Computed values

| compound | space group | system | measured | method | result |
|---|---|---|---|---|---|
| Zr₃C₂S | #194 | - | - | OFR2 | computed VBM–CBM gap 0.0 eV |
| Ta₅Cr | #123 | - | - | DFT-HSE06 | E_form 0.2 eV atom⁻¹ |
| Ti2TaMo3 | Cmmm | +1% uniaxial strain along [100] | - | DFT-r2SCAN | V/N 16 Å3/atom |
| SiSn | R-3m | - | - | SCAN | average DOS within approximately ±0.2 eV of the Fermi level 0.212 states/eV per atom; average Fermi velocity 4.567 10⁵ m/s |
| Ba₂TiNbO₆ | #225 | at 2 GPa | - | DFT-PBEsol | V/N 13 Å3/atom |
| CaMgGe | P63/mmc | - | - | DFT-r2SCAN | E_form -0.6 eV atom⁻¹ |
| Y₂RuP | #38 | - | - | PET-OMAD-S (machine-learned potential) | bulk modulus K 95 GPa |
| BaCrF₆ | #166 | -1% biaxial strain in the (0001) plane | unstrained BaCrF6 (R-3m): a = 7.328, c = 7.137 Å (diffraction) | DFT-r2SCAN | cell parameter a 7.281 Å; lattice constant c 7.140 Å; density 4.610 g/cm^3; nearest-neighbor distance averaged over all atoms 1.938 Å; minimum first-shell coordination distance d_min of Cr 1.823 Å; first-shell Cr bond distance (max.) 1.823 Å |
| KNaTl₂I₄ | #10 | +1.5% uniaxial strain along [100] | - | DFT-HSE06 | computed VBM–CBM gap 3.5 eV |
| 1T-PdS2 | P-3m1 | on the lattice of PdSe2 | - | r2SCAN+D3(BJ) | nearest-neighbor distance averaged over all atoms 2.446 Å; mean distance between the sulfur site and the 3 closest atoms 2.446 Å |
| Hf₂ZnN | #166 | -1.2% biaxial strain in the (0001) plane | - | PET-OMat-S (machine-learned potential) | lowest ω_opt(Γ) (< 0 if imaginary) 107.4 1/cm |
| Ca₂SnSe₂S | #44 | +0.75% biaxial strain in the (001) plane | - | DFT-r2SCAN | cell parameter a 4.196 Å; lattice parameter b 5.956 Å; lattice constant c 12.52 Å; density 4.129 g/cm^3; nearest-neighbor distance averaged over all atoms 2.922 Å; minimum first-shell coordination distance d_min of Sn 2.958 Å |
| Sr₂SBr₂ | #166 | - | - | r2SCAN+D3(BJ) | electron band mass 0.75 m0 |
| AgZnAsO₄ | #82 | -0.75% biaxial strain in the (001) plane | - | MACE-MPA-0 (machine-learned potential) | V/N 16 Å3/atom |
| MoGeSi | #43 | - | - | DFT-PBEsol | V/N 14 Å3/atom |
| NiCuIn | #74 | - | - | DFT-PBEsol | E_form 0.0 eV atom⁻¹ |
| SrAl2PtPb | I4mm | - | - | DFT (LDA) | computed VBM–CBM gap 0.0 eV |
| CaGe | #63 | - | - | DFT (LDA) | average DOS within approximately ±0.2 eV of the Fermi level 0.455 states/eV per atom |
| CsRbCa₂Bi₂ | #99 | - | - | DFT-PBEsol | bulk modulus K 17 GPa |
| NaNbO₂ | #194 | - | - | GLLB-SC | computed VBM–CBM gap 2.5 eV |
| Ba₂MnO₃ | #71 | on the lattice of Sr2MnO3 | - | rMS-RPBEl | average DOS within approximately ±0.2 eV of the Fermi level 0.139 states/eV per atom; spin polarisation near the Fermi level 5.46 %; maximum local spin moment 3.077 μB |
| Mg2PN3 | Cmc21 | - | a = 9.705 Å (powder X-ray diffraction, on the paper's own axes) | DFT-r2SCAN | density 3.122 g/cm^3; nearest-neighbor distance averaged over all atoms 1.780 Å; cell parameter a 9.723 Å; lattice parameter b 5.653 Å; lattice constant c 4.707 Å; mean distance between the phosphorus site and the 4 closest atoms 1.653 Å |
| Nb₂Ti₂CN₂ | #44 | - | - | SevenNet-0 (machine-learned potential) | shear modulus (VRH average) 112.6 GPa; E_VRH 291.6 GPa; ν (Hill average) 0.295; polycrystalline longitudinal sound velocity 7.724 km s⁻¹; shear sound speed (polycrystalline) 4.167 km s⁻¹; Debye temperature derived from elastic moduli 608.9 K |
| TaNb₃Mo₃Al | #146 | - | - | DFT-HSE06 | average DOS within approximately ±0.2 eV of the Fermi level 0.515 states/eV per atom |